First-principles data

Q: What does GLLB-SC give for α-PbO (P4/nmm) (+2% uniaxial strain along [100], other dimensions held)?
A: The calculated band gap E$_{g}$ is 2.72 eV.
Experimentally, unstrained PbO (tetragonal alpha-PbO, P4/nmm) has a band gap of 1.9 eV (optical measurement).

Q: What does r2SCAN+D3(BJ) give for C$_{7}$H$_{5}$IO$_{2}$ (P2$_{1}$) (at 4.5 GPa)?
A: The a is 3.640 Å, the unit-cell edge length b is 5.655 Å, the unit-cell parameter c is 14.16 Å, the calculated density is 2.828 g/cm^3, the mean NN distance is 1.198 Å and the maximum first-shell H–neighbour separation r$_{max}$ is 1.083 Å.

Q: What does HISS give for C$_{23}$H$_{6}$F$_{10}$O$_{2}$S$_{2}$ (P$\bar{1}$) (at 2 GPa)?
A: The calculated smallest direct gap is 1.824 eV.

Task: estimate the PET-MAD-S 1.6 (machine-learned potential) result for La3Sb2Te (P63/mmc).
Answer: enthalpy of formation -1.66 eV per atom

Q: What does EAM (force field) give for TiPt$_{2}$Al (P4/mmm) (-1% biaxial strain in the (001) plane) (remark: doubtful: it relaxed to a cell whose proportions differ from the given one's by over 8%)?
A: The mean atomic volume is 15.5 A^3/atom.

Task: estimate the HSE result for CsLiTeBr$_{4}$Cl$_{2}$ (C2).
Answer: mean atomic volume 37.6 A^3/atom

Q: What does GGA-PBEsol give for HfCo4Ge6 (I-42m)?
A: The mean atomic volume is 14.5 A^3/atom.

Q: What does HSE06+D3(BJ) give for Li2TiBr6 (P-31m) (on the lattice of Li2HfBr6)?
A: The calculated band gap E$_{g}$ is 2.62 eV.

Task: estimate the HSE result for MgSn$_{2}$HgSe$_{4}$ (Imma) (Imma order with 62% unlike pairs) (remark: doubtful: it includes the strain energy of another functional's geometry).
Answer: enthalpy of formation -0.52 eV per atom

Q: What does r²SCAN give for HfZrTiSiO$_{8}$ (I$\bar{4}$)?
A: The enthalpy of formation is -3.51 eV per atom.

Q: What does vdW-DF2 give for Ca$_{2}$TeF$_{2}$ (P$\bar{3}$m1) (-0.5% biaxial strain in the (11-20) plane)?
A: The m$_{e}$* is 0.48 m_e.

Task: estimate the HSE12 result for ZrV$_{2}$SeS$_{5}$ (Cm).
Answer: largest atomic spin magnetic moment 1.250 μB

Q: What does rev-vdW-DF2 give for HgP2 (P63/mmc) (+1% biaxial strain in the (0001) plane)?
A: The ΔE vs. the undeformed cell is 1.699 meV atom⁻¹ and the avg. in-plane stress (+ = tension) is 1.193 GPa.

Task: estimate the DFT-LDA result for Mg4SeSTe2 (P1, no. 1) (remark: doubtful: it includes the strain energy of another functional's geometry).
Answer: enthalpy of formation -1.08 eV per atom

Q: What does PET-OMat-S (machine-learned potential) give for Ca$_{2}$FeNi$_{3}$P$_{4}$ (P$\bar{4}$m2) (remark: not the ground state)?
A: The incompressibility is 112 GPa.

Task: estimate the M06-HF result for Sr2MoCdO6 (Fm-3m) (on the lattice of Sr2UCdO6).
Answer: calculated smallest direct gap 10.37 eV

Task: estimate the r²SCAN result for In$_{4}$SeS (Amm2) (+1% biaxial strain in the (001) plane).
Answer: a 6.089 Å, unit-cell edge length b 4.078 Å, unit-cell parameter c 12.64 Å, calculated density 6.033 g/cm^3, mean NN distance 2.828 Å and distance from indium to the closest atom in its first coordination shell 2.789 Å

Task: estimate the r²SCAN result for Cd$_{2}$Hg$_{2}$SSe$_{3}$ (P3m1).
Answer: incompressibility 52 GPa

Q: What does r²SCAN give for CsKPdSi$_{2}$ (P3m1) (on the lattice of CsRbPdSi2) (remark: doubtful)?
A: The orientationally averaged effective hole mass (harmonic average) is 0.517 m_e.

Q: What does HSE give for Mn$_{4}$SiC$_{2}$As (P$\bar{6}$m2) (remark: not the ground state; doubtful)?
A: The enthalpy of formation is 0.26 eV per atom.

Q: What does PBEsol+DMFT give for NiAgCu$_{6}$ (Pmm2)?
A: The calculated band gap E$_{g}$ is 0.00 eV.

Task: estimate the HSE06+D3 result for C$_{4}$H$_{10}$N$_{2}$O$_{2}$ (Pnma) (+1.6% biaxial strain in the (100) plane).
Answer: calculated band gap E$_{g}$ 6.12 eV

Q: What does HSE give for Ta$_{2}$Cd (I4/mmm) (remark: without LO-TO splitting)?
A: The maximum zone-center phonon frequency (no LO-TO splitting) is 170 cm-1.

Q: What does RS-DDH give for SOI$_{2}$ (P2$_{1}$/m)?
A: The calculated smallest direct gap is 2.067 eV.